Calculated properties

At the DFT (r2SCAN) level, β-MoB2 [R-3m] (remark: doubtful: it includes the strain energy of another functional's geometry) shows a formation enthalpy of -0.45 eV per atom. Experimentally, MoB2 (phase not stated) has a formation enthalpy of -23 kcal/mol (298 K).
According to DFT-PBEsol, InGaAlN3 [P3m1] has a mass per unit volume of 5.669 g/cm^3, an average nearest-neighbor distance ⟨dNN⟩ of 1.941 Å, a unit cell dimension a of 3.261 Å, a c lattice constant of 8.066 Å and a ⟨d⟩ from the N site to its 4 NNs of 2.007 Å.
According to DFT-PBEsol, NbSi5C6 [P3m1] (under biaxial strain of -1.6% in the (0001) plane) has a volume per atom of 10.7 Å3/atom.
According to DFT-PBEsol, Fe4CoPt5 [P4/mmm] ([100] axis strained uniaxially by -1.5%) has a net spin moment of 1.50 μB per atom.
According to vdW-DF2, Al2GaP3 [Imm2] has a formation enthalpy of -0.74 eV per atom.
At the DFT-PBE level, δ-molybdenum mononitride [P63mc] shows a formation enthalpy of -0.63 eV per atom. In the lab, MoN (phase not stated) shows a formation enthalpy of -70 kJ/mol.
According to PBE0@PBE, Al4TeSe2S [P3m1] has a calculated bandgap of 1.85 eV.
At the DFT-PBEsol level, GaAlN2 [P3m1] (under biaxial strain of +0.5% in the (0001) plane) shows a perpendicular strain ε⊥ along the (0001) normal of -0.256 %.
According to DFT-PBEsol, In2NAs [P3m1] (under biaxial strain of +1.5% in the (0001) plane) has a density of states N(E) averaged over approximately EF ± 0.4 eV of 0.147 states/eV per atom.
According to DFT (r2SCAN), HfCo6Ge3Si3 [P-6m2] (at 6 GPa) has a density of states N(E) averaged over approximately EF ± 0.4 eV of 0.513 states/eV per atom.
According to DFT-PBE, Hf3MoN2 [Amm2] ([001] axis strained uniaxially by +3.6%) has a calculated bandgap of 0.00 eV.
According to PET-OMat-S (machine-learned potential), ReIrCu2N6 [R-3] (under an applied pressure of 12 GPa) has a volume per atom of 10.0 Å3/atom.
According to HSE06@PBE, LaYIn2O6 [P3m1] (under an applied pressure of 3 GPa) has a calculated smallest direct gap of 3.015 eV.
According to PET-OMAD-S (machine-learned potential), LiCdSn [P63/mmc] has a volume per atom of 21.8 Å3/atom.
At the PBE+D3(BJ) level, KCl (potassium chloride) shows a calculated bandgap of 5.32 eV. In the lab, it shows a band gap of 8.5 eV (NaCl structure, approximate value).
At the DFT (r2SCAN) level, YBa2NbO6 [P4/mmm] (remark: doubtful) shows a directional harmonic mean hole mass ⟨1/mh*⟩⁻¹ of 0.722 m_e.
At the GLLB-SC level, Y2O3 (yttrium oxide) [P21/m] (under biaxial strain of +1.5% in the (010) plane) shows a directional harmonic mean hole mass ⟨1/mh*⟩⁻¹ of 1.487 m_e.
At the HSE06@PBE level, Na4BaS2I2 [P4/mmm] shows a calculated smallest direct gap of 2.988 eV.
At the DFT-PBEsol level, orthorhombic nickel germanide [Pnma] (under biaxial strain of -2.4% in the (001) plane) shows a unit cell dimension a of 5.171 Å, a b lattice parameter of 3.376 Å, a c lattice constant of 5.908 Å, a mass per unit volume of 8.457 g/cm^3, an average nearest-neighbor distance ⟨dNN⟩ of 2.311 Å and a minimum first-shell distance around Ni of 2.311 Å. In the lab, NiGe (Pnma) shows a = 5.381, b = 3.428, c = 5.811 Å (on the paper's own axes).
According to DFT-PBEsol, CoNi3Si8 [Pmmm] ((001) biaxial strain, ε∥ = +1.5%, ε⊥ = 0) has a strain energy of 6.733 meV/atom and a mean in-plane stress (negative in compression) of 5.521 GPa.
At the DFT (r2SCAN) level, Si4C3Ge [Amm2] (+0.8% uniaxial strain along [010]) shows a unit cell dimension a of 3.203 Å, a b lattice parameter of 6.715 Å, a c lattice constant of 9.419 Å, a mass per unit volume of 3.624 g/cm^3, an average nearest-neighbor distance ⟨dNN⟩ of 1.960 Å and a minimum first-shell distance around Ge of 2.222 Å.
At the PBE+U level, V4Pb4O13 [P1] shows a volume per atom of 13.2 Å3/atom.
According to DFT (LDA), HfSSe [P3m1] (remark: without LO-TO splitting) has a highest phonon wavenumber at q = 0 (without LO–TO splitting) of 311 cm⁻¹.
According to DFT-PBE, HfTiO4 [P21/m] (-1.2% biaxial strain in the (010) plane) has a first-shell Ti bond distance (max.) of 1.974 Å and a perpendicular strain ε⊥ along the (010) normal of 0.667 %.